First-principles data

1. In<sub>2</sub>Ga<sub>5</sub>GeP<sub>2</sub>As<sub>6</sub> (No. 1), pair in the close arrangement: DFT-r2SCAN (remark: doubtful: the reference from which the result counts may be unsound) interaction energy of the pair (negative for attraction) -0.077 eV
2. LaInO<sub>3</sub> (No. 194), Ba<sub>La</sub> defect, 1-in-6 replacement: DFT-r2SCAN net spin moment of the cell 1 μB, largest spin moment on one atom 0.076 μB
3. HfNbAg (No. 129): PET-OMat-S (machine-learned potential) volume 19.1 Å³ per atom
4. Sr<sub>2</sub>CuInO<sub>3</sub>S (No. 129): vdW-DF2 calculated widest gap near the Fermi level 0.772 eV, calculated gap between filled and empty levels 0.772 eV [experiment: band gap 2.29 eV (powder, diffuse reflectance)]
5. Pt4ZnAl3 (I4/mmm), (100) surface, 4.0 Å film: r²SCAN+SOC (remark: doubtful) density of states within about 0.2 eV of the Fermi level 0.446 states/eV per atom
6. Nb<sub>2</sub>Mo<sub>3</sub>S<sub>7</sub>Se<sub>3</sub> (No. 8), neutral S<sub>Mo</sub> defect (next to 4 S and 2 Se), supercell size: 45 atoms: r²SCAN+D3(BJ) mean outward shift of the defect site's first shell of neighbours 0.089 Å, largest shift of a host atom 0.166 Å
7. Ga<sub>5</sub>AlSn (No. 123), neutral Ga<sub>Sn</sub> defect, supercell size: 28 atoms: DFT-r2SCAN mean outward shift of the defect site's first shell of neighbours -0.092 Å, largest shift of a host atom 0.096 Å
8. OsTlO<sub>3</sub> (No. 148): DFT-r2SCAN lattice constant a 5.349 Å, lattice constant c 20.44 Å
9. ScNi<sub>3</sub>Ga<sub>2</sub> (No. 194), (10-10) surface plane, 10.5 Å thick film: DFT-r2SCAN mean distance to the nearest neighbour 2.435 Å, distance between the film's outermost nuclei 9.290 Å, shortest distance between two atoms 2.335 Å
10. Pt<sub>2</sub>PdGe (No. 69), Ag<sub>Pt</sub> defect (13-fold site), 1-in-16 replacement: HISS density of states within about 0.4 eV of the Fermi level 0.196 states/eV per atom
11. ordered Ca<sub>3</sub>Ga<sub>0.5</sub>Al<sub>0.5</sub> (No. 139): DFT-PBEsol volume 32.2 Å³ per atom
12. Ru<sub>2</sub>Cu<sub>7</sub>Al<sub>3</sub> (No. 156), neutral Al<sub>Ru</sub> defect (next to 4 Al, 9 Cu and 1 Ru), supercell size: 36 atoms: DFT-HSE06 density of states within about 0.4 eV of the Fermi level 0.308 states/eV per atom
13. ordered Mg<sub>0.4</sub>Cd<sub>0.6</sub>Te (No. 119), (1 0 0) surface plane, 4.6 Å thick film: DFT-PBEsol ionization potential 5.60 eV
14. HfZrS2Se2 (P21/m), neutral Se-on-Hf antisite, 24-atom cell, from the pure elements: r²SCAN+D3(BJ) formation energy 5.98 eV
15. ordered Mg<sub>0.25</sub>Zn<sub>0.25</sub>Cd<sub>0.25</sub>Hg<sub>0.25</sub>Te (No. 82): DFT-HSE06 hole mass (harmonic mean over directions) 0.239 m_e, energy of mixing from MgCd2HgTe4 and MgZn2HgTe4 in the I-4 structure 1.550 meV/atom
16. MgSn<sub>3</sub>O<sub>4</sub> (No. 107), 2D form, 2 layers thick: rev-vdW-DF2 mean distance to the nearest neighbour 2.149 Å, height between the outermost atoms 16.55 Å, mean spacing of the layers 9.540 Å
17. K<sub>4</sub>IrO<sub>4</sub> (No. 12), N<sub>O</sub> defect, 1-in-16 replacement: DFT-PBEsol (remark: doubtful: two programs disagree under PBEsol) largest spin moment on one atom 1.273 μB
18. BSe (No. 42), 2D form, 2 layers thick: r²SCAN+D3(BJ) (remark: doubtful) mean electron effective mass 0.31 electron masses
19. Na<sub>3</sub>Bi (No. 165), (10-10) surface plane, 13.5 Å thick film: DFT-HSE06 surface energy 0.37 J/m²
20. SrGeV<sub>2</sub>O<sub>8</sub> (No. 12), (1 0 0) surface plane, 8.4 Å thick film: DFT-PBEsol electron affinity 5.41 eV
21. ZrCoGe (Pnma): optPBE-vdW density of states within about 0.4 eV of the Fermi level 0.726 states/eV per atom
22. Ca2CdSb2 (Pnma), (010) surface, 4.6 Å film: DFT-r2SCAN surface energy 0.69 J/m²
23. Ca<sub>2</sub>IrRh<sub>3</sub> (No. 166), Pt<sub>Ir</sub> defect, 1-in-4 replacement: mBEEF (remark: doubtful: it includes the strain energy of another functional's geometry) substitution energy -1.13 eV
24. CaMgGa2 (Fm-3m), Zn substituting for Mg, 1 in 8: DFT-HSE06 calculated gap between filled and empty levels 0.000 eV
25. Nb<sub>2</sub>GaC MAX phase, Mo<sub>Nb</sub> defect, 1-in-16 replacement: DFT-HSE06 density of states within about 0.4 eV of the Fermi level 0.312 states/eV per atom
26. NdY<sub>3</sub>S<sub>6</sub> (No. 11), (0 1 0) surface plane, 5.9 Å thick film: DFT-PBEsol mean distance to the nearest neighbour 2.613 Å, distance between the film's outermost nuclei 6.296 Å, shortest distance between two atoms 2.501 Å
27. YFe<sub>4</sub>P<sub>11</sub>Se (No. 8): DFT-r2SCAN lattice constant a 11.03 Å, lattice constant b 7.811 Å, lattice constant c 7.812 Å
28. pyrite-type PbO<sub>2</sub> (No. 205), Zn<sub>Pb</sub> defect, 12.5% Zn doping: DFT-PBEsol net spin moment of the cell 2.074 μB, largest spin moment on one atom 0.246 μB
29. PbSnO3 (C2/c), neutral O vacancy (site 2 of 3), 40-atom cell, from the pure elements: DFT-PBEsol formation energy 3.32 eV
30. ReMo3S4Se4 (Pmm2): r²SCAN+rVV10 density of states within about 0.4 eV of the Fermi level 0.224 states/eV per atom
31. Mg4Ag3Sn (R-3m), (11-20) surface, 11.8 Å film: DFT-PBEsol work function 3.97 eV
32. Ti<sub>6</sub>ZnBi (No. 200), Mg<sub>Bi</sub> defect, 1-in-4 replacement: DFT-r2SCAN lattice constant a 5.163 Å, mean distance from the doped site to its 12 nearest neighbours 2.881 Å, change in volume per atom -0.654 %